compound & space group & functional & volume [Å3/atom] & experiment \\
\hline
tetragonal Ba₂IrSbN & P4/mmm & r2SCAN+rVV10 & 27.3 & - \\
triclinic C₂₆H₂₂Cu₃N₈O₁₀ & P1̄ & r2SCAN+rVV10 & 9.6 & - \\
monoclinic Ba₈Ag₂AuN & P2/m & r²SCAN & 45.1 & - \\
rhombohedral Li₂MnNpO₆ & R3 & r²SCAN & 10.3 & - \\
orthorhombic Ba₂PdCuAl₄ & Amm2 & r²SCAN & 24.2 & - \\
tetragonal TiTa₅Sn₂ & P4̄m2 & r²SCAN & 18.4 & - \\
tetragonal Ni₁₂CuGa₃ & P4/mmm & r²SCAN & 11.0 & - \\
orthorhombic Ba₆ZnIn₅ & Cmmm & r²SCAN & 38.1 & - \\
monoclinic NaTlInCl₃ & P2₁/m & r2SCAN+rVV10 & 27.2 & - \\
trigonal ZnO & P3m1 & r²SCAN & 11.8 & ZnO (P63mc): volume 11.80 Å³/atom (diffraction) \\
orthorhombic Cr₂Ni₅Ru & Immm & r²SCAN & 11.6 & - \\
rhombohedral In₃Sn₃Se₈ & R3̄m & r2SCAN+rVV10 & 28.4 & - \\